{"compound": "Sc2Bi2Sb2Te9", "system": "neutral Te vacancy (site 3 of 9) in a sheet, 30-atom cell", "method": "HSEsol", "remark": "doubtful", "electron affinity [eV]": 4.7}
{"compound": "TiVO4", "system": "slab model of the (010) surface, approximately 8 Å in thickness, {100}-oriented with respect to the parent tetragonal axes", "method": "r2SCAN", "remark": "doubtful", "electron affinity [eV]": 4.5}
{"compound": "InAl2NP2", "space_group": "I-4m2", "system": "(100) surface, 9.4 Å film", "method": "r2SCAN+SOC", "electron affinity [eV]": 4.1}
{"compound": "ZnSe", "space_group": "R3m, No. 160", "system": "(11-20)-oriented surface, 10.0 Å thick layer", "method": "optB88-vdW", "electron affinity [eV]": 3.8, "experiment": "ZnSe (cubic, F-43m): electron affinity = 4.09 eV"}
{"compound": "IrAsTe", "system": "slab model of the (010) surface, thickness ≈ 12 Å, Se substituted for the outermost Te", "method": "optB86b-vdW", "electron affinity [eV]": 4.8}
{"compound": "MgLa2O4", "space_group": "Cmce", "system": "(110) surface, 10.0 Å film", "method": "r2SCAN", "electron affinity [eV]": 1.3}
{"compound": "YBiO3", "space_group": "R-3, No. 148", "system": "(0001)-oriented surface, 9.8 Å thick layer", "method": "PBEsol", "electron affinity [eV]": 3.6}
{"compound": "GaAlAsSb", "space_group": "Pmm2, No. 25", "system": "(100)-oriented surface, 14.6 Å thick layer", "method": "WC", "electron affinity [eV]": 4.1}
{"compound": "WMo2SSe5", "space_group": "Cm", "system": "sheet, 1 layer", "method": "r2SCAN+D3(BJ)", "remark": "doubtful", "electron affinity [eV]": 4.0}
{"compound": "BaZnCl4", "space_group": "Pbcn, No. 60", "system": "(001)-oriented surface, 10.2 Å thick layer", "method": "HSE12", "electron affinity [eV]": 2.4}
{"compound": "Cd3Zn2Se2Te3", "space_group": "Imm2, No. 44", "system": "(100)-oriented surface, 8.7 Å thick layer", "method": "PBEsol+D3(BJ)", "electron affinity [eV]": 4.0}
{"compound": "CuIn2Se3Cl", "space_group": "Cm, No. 8", "system": "(010)-oriented surface, 8.2 Å thick layer", "method": "PBEsol", "electron affinity [eV]": 4.6}
{"compound": "Cs2K2CdP2", "space_group": "R-3m", "system": "(11-20) surface, 11.5 Å film", "method": "HSE06", "electron affinity [eV]": 1.8}
{"compound": "BaS3", "space_group": "Aea2", "system": "(010) surface, 8.6 Å film", "method": "PBEsol+D3", "electron affinity [eV]": 3.1}
{"compound": "Ca2ZnO3", "space_group": "Immm, No. 71", "system": "(001)-oriented surface, 14.5 Å thick layer", "method": "r2SCAN+D3(BJ)-ATM", "electron affinity [eV]": 1.1}
{"compound": "BiSeI", "space_group": "P21/m, No. 11", "system": "atomically thin sheet, 1-layer slab", "method": "rVV10", "electron affinity [eV]": 4.7, "experiment": "BiSeI (Pnma): electron affinity = 4.1 eV (film, UPS ionisation energy minus the measured optical gap)"}
{"compound": "CrAsTe", "space_group": "Pca21, No. 29", "system": "(100)-oriented surface, 9.4 Å thick layer", "method": "SCAN+rVV10", "electron affinity [eV]": 4.9}
{"compound": "YO2", "space_group": "C2/m, No. 12", "system": "(010)-oriented surface, 3.7 Å thick layer", "method": "LAK", "electron affinity [eV]": 1.8}
{"compound": "B2PAs", "space_group": "I-42d, No. 122", "system": "(110)-oriented surface, 9.8 Å thick layer", "method": "r2SCAN", "electron affinity [eV]": 4.9}
{"compound": "Mg2Si", "space_group": "Pnma", "system": "(010) surface, 8.3 Å film", "method": "HSE06", "remark": "doubtful", "electron affinity [eV]": 3.6}
{"compound": "ScSb5Se6Te3", "space_group": "Cm, No. 8", "system": "atomically thin sheet, 2 monolayers", "method": "TM", "remark": "doubtful", "electron affinity [eV]": 3.8}
{"compound": "scheelite-type CaMoO4", "space_group": "I41/a", "system": "(001) surface, 8.5 Å film", "method": "LDA", "electron affinity [eV]": 4.4}
{"compound": "BaMgF4", "space_group": "Cmc21, No. 36", "system": "(010)-oriented surface, 14.6 Å thick layer", "method": "HSE06", "electron affinity [eV]": 0.9}
{"compound": "Nd2O2S", "space_group": "P-3m1, No. 164", "system": "(11-20)-oriented surface, 3.9 Å thick layer", "method": "r2SCAN", "electron affinity [eV]": 2.7}